Simulation summary

Crystal  Space group  System  lab value  Functional  Remark  Result
WGe2  I4/mmm  -  -  r2SCAN+D3(BJ)  -  volume 15 Å³/atom
Fe2SiP  Pmc2_1  -  -  GGA-PBEsol  -  formation energy -0.6 eV/atom
Ti2NbVCr2N6  P-3m1  2 + 2 superlattice  -  GGA-PBEsol  -  density of states within about 0.4 eV of the Fermi level 0.561 states/eV per atom; spin polarisation near the Fermi level 13.93 %; largest spin moment on one atom 2.191 μB
intermetallic FeCo2  P-6m2  -  -  GGA-PBE  -  density of states within about 0.4 eV of the Fermi level 1.249 states/eV per atom; spin polarisation near the Fermi level -49.92 %; largest spin moment on one atom 2.404 μB
Cd3ZnTeSSe2  Pm  2 + 2 superlattice  -  GGA-PBEsol  doubtful: the cells may differ in a second way, such as a distortion that only some of them made, so their differences needn't come from the stated change  hole mass (harmonic mean over directions) 0.199 m_e
intermetallic YIrMg  Imma  -  -  rev-vdW-DF2  doubtful: it includes the strain energy of another functional's geometry  formation energy -0.5 eV/atom
Mn2FeCoPt2Ni2  P4mm  superlattice, 2/2 stacking  -  GGA-PBEsol  -  density of states within about 0.4 eV of the Fermi level 1.076 states/eV per atom; spin polarisation near the Fermi level -33.20 %; largest spin moment on one atom 3.400 μB
CsLuScCAs  P4mm  superlattice, 2/2 stacking  -  GGA-PBEsol  -  volume 30 Å³/atom
bismuth scandate (BiScO3)  R3c  -  BiScO3 (C2): volume 13.73 Å³/atom (diffraction)  GGA-PBEsol  -  volume 14 Å³/atom
rock-salt sodium chloride  -  -  band gap 8.7 eV (single crystal, direct)  GGA-PBE  -  calculated band gap 4.9 eV
intermetallic WRuIr2  Pmm2  -  -  PET-MAD-S 1.6 (machine-learned potential)  -  formation energy -0.2 eV/atom
titanium aluminide (TiAl)  P-6m2  superlattice, 3/3 stacking  -  GGA-PBEsol  -  resistivity times mean free path, ρλ (along c) 12.46 10⁻¹⁶ Ω m²
Ta2CN  P-62m  superlattice, 1/1 stacking  -  GGA-PBE  -  density of states within about 0.4 eV of the Fermi level 0.345 states/eV per atom
Al2Ga2SbAs3  P3m1  superlattice, 2/2 stacking  -  PET-MAD-S 1.6 (machine-learned potential)  -  elastic Debye temperature 323.6 K
molybdenum ditelluride (MoTe2)  -  sheet  -  r2SCAN+rVV10  -  formation energy -0.2 eV/atom
NaInI4  P3m1  -  -  PBE+D3(BJ)  -  density of states within about 0.4 eV of the Fermi level 0.697 states/eV per atom